DFT results

ordered In₀.₅Ga₀.₅As (P3m1) | PET-OMat-S (machine-learned potential) | average volume per atom: 26.8 Å³ per atom
eta-AuSn₄ (Ccce), -0.5% (001) biaxial strain | PBEsol+D3(BJ) | density of states within about 0.2 eV of the Fermi energy: 0.439 states/eV per atom
TiWO₅ (I4mm), in the ZrWO₅ lattice | DFT-PBEsol | calculated minimum direct band gap: 0.537 eV
Ge₃C (P3m1), +2.4% (101̄0) biaxial strain | WC | density of states within about 0.2 eV of the Fermi energy: 0.191 states/eV per atom
SiC (P6₃/mmc) | DFT-PBEsol | density: 3.995 g cm⁻³ | mean nearest-neighbor separation: 2.028 Å | unit cell dimension a: 2.852 Å | c-axis length: 4.733 Å | closest interatomic contact involving silicon: 2.028 Å [experimental value: SiC (4-layer polytype, P63mc): density = 3.19 g/cm³ (ceramic, sintered, mixed 4H/6H, powder with 0.22 wt% O)]
ordered PbS₀.₅Se₀.₅ (P3m1) | DFT-PBE | second-order elastic constant C44: 11.94 GPa
YAlO3 (R-3c), -3.6% uniaxial strain along [0001], other dimensions held | PET-OMat-S (machine-learned potential) | lowest Γ-point phonon frequency excluding acoustic modes (imaginary reported as negative): 87.48 cm^-1
Fe₃AlSi (Pm3̄m) | DFT (LDA) | magnetization M: 1.01 μB per atom
Ca2MgMoO6 (I4/m) | DFT-PBE | calculated minimum direct band gap: 2.373 eV
ZnSnO₃ (R3c) | DFT (LDA) (remark: doubtful) | directionally averaged hole effective mass (harmonic mean): 2.446 m_e
NiTa2O6 (P42/mnm), spins alternating (001) planes | DFT (LDA) | unit cell dimension a: 4.682 Å | c-axis length: 8.952 Å | density: 8.742 g cm⁻³ | mean nearest-neighbor separation: 1.975 Å [experimental value: NiTa2O6 (trirutile, P42/mnm): a = 4.7, c = 9.1 Å]
Se (P3121), -3% biaxial strain in the (0001) plane | PBE+D3(BJ) | strain perpendicular to the (0001) plane: 1.746 %
Ga₂NP (R3m), uniaxial [0001] strain of -2.4%, laterally clamped | DFT-PBEsol | density of states within about 0.2 eV of the Fermi energy: 0.066 states/eV per atom | strain energy: 7.327 meV atom⁻¹ | tension-positive uniaxial stress: -6.351 GPa
Cs₂PbSnBr₆ (P4/m), in the Cs₂PbSnI₆ lattice | PBE0@PBE | calculated minimum direct band gap: 2.757 eV
AgScSTe (P1) | DFT (LDA) | calculated minimum direct band gap: 1.196 eV
Mg2SiGeO6 (R3), +1% biaxial strain in the (0001) plane | MACE-MPA-0+D3(BJ) (machine-learned potential) | average volume per atom: 9.5 Å³ per atom
HfTi₂Nb₂N₅ (R3̄m), under uniaxial strain of +1.2% in the [112̄0] direction | DFT-PBEsol | average volume per atom: 10.3 Å³ per atom
Sr₂TiSnO₆ (P4/mmm) | DFT-PBEsol | average volume per atom: 12.6 Å³ per atom
WCr2B3 (Cmcm) | DFT-PBEsol | density: 9.907 g cm⁻³ | mean nearest-neighbor separation: 1.985 Å | unit cell dimension a: 3.016 Å | b-axis lattice constant: 8.029 Å | c-axis length: 8.868 Å
CdSnTe₂ (P4mm) | DFT-PBE | density of states within about 0.2 eV of the Fermi energy: 0.388 states/eV per atom
Re2WTaTe8 (Pm) | r²SCAN+rVV10 | density of states within about 0.4 eV of the Fermi energy: 0.382 states/eV per atom
naquite (FeSi), under uniaxial strain of +1.6% in the [001] direction | GW (G0W0 from PBEsol) (remark: doubtful: the step to a band edge, which was taken from another method's bands, may not hold here) | calculated electronic band gap: 0.16 eV [experimental value: unstrained FeSi (cubic B20, P213): band gap = 0.07 eV (single crystal, infrared reflectivity)]
ordered Ta₀.₅Nb₀.₅P (Pmm2) | SCAN | density of states within about 0.2 eV of the Fermi energy: 0.165 states/eV per atom | mean Fermi velocity ⟨vF⟩: 3.718 10⁵ m/s
ZrWN2 (P4/mmm) | DFT-PBEsol | average volume per atom: 10.8 Å³ per atom